According to WC, a (110)-oriented orthorhombic Nb2RhGa surface (Pmmm) (6.9 Å thin film) has a calculated band gap of 0.0 eV.

According to GGA-PBEsol, In3Al2P2As3 (Cm) (remark: doubtful) has a mean electronic relative permittivity of 11.39 and a long-wavelength refractive index (mean over directions) of 3.376.

At the r²SCAN level, the neutral silicon vacancy (VSi) in cubic Mg2Si (magnesium silicide) (Fm-3m) (24-site supercell) (remark: doubtful: the moment doesn't fit the electron count, so bands are partly filled on this k-mesh) shows a net spin moment of the cell of 0.813 μB and a largest spin moment on one atom of 0.014 μB.

According to PBE+D3(BJ), trigonal CdZnSeTe (P3m1) (remark: doubtful: it includes the strain energy of another functional's geometry) has an energy of formation of -0.5 eV per atom.

According to HSE, Ge substituting for Ga in InGaS3 (R32) (25% Ge) (remark: doubtful: the moment doesn't fit the electron count, so bands are partly filled on this k-mesh) has a calculated widest gap near the Fermi level of 0.424 eV, a calculated gap between filled and empty levels of 0.000 eV, a net spin moment of the cell of 0.734 μB and a largest spin moment on one atom of 0.158 μB. Experiment gives undoped InGaS3 (P61) a band gap of 2.73 eV (imaging spectroscopic ellipsometry).

At the r2SCAN+D4 level, the neutral zinc vacancy (VZn) (next to 4 S) in rhombohedral Cd2Zn3S4Se (R3m) (40-site supercell) (remark: doubtful: the moment doesn't fit the electron count, so bands are partly filled on this k-mesh) shows a net spin moment of the cell of 1.653 μB and a largest spin moment on one atom of 0.215 μB.

At the GGA-PBE level, the (10-11) surface plane of rhombohedral In2S3 (indium(III) sulfide) (R-3c) (5.5 Å thin film) shows an electron affinity of 4.7 eV.

According to PBE+D3(BJ), a nanosheet of monoclinic Mg2ZnCl6 (C2/m) (layer count 1) has an energy of formation of -1.7 eV per atom.

According to HSE06@PBE, a nanosheet of PbSe (lead selenide) has an electron affinity of 3.1 eV.

According to PET-MAD-S 1.6+D3(BJ) (machine-learned potential), rhombohedral Bi2Te3 (bismuth telluride) (R-3m) has a volume of 35 Å³ per atom. In experiments on it, the volume is 33.87 Å³/atom (diffraction).

According to GGA-PBE, a neutral Si vacancy (site 2 of 2) in HfZrSi2O8 (I-4m2) (36-atom cell) has a mean outward shift of the defect site's first shell of neighbours of 0.075 Å and a largest shift of a host atom of 0.102 Å.

At the rev-vdW-DF2 level, a nanosheet of 2H-tungsten disulfide (number of layers: 3) shows a mean distance to the nearest neighbour of 2.417 Å, a height between the outermost atoms of 15.61 Å and a mean spacing of the layers of 6.226 Å.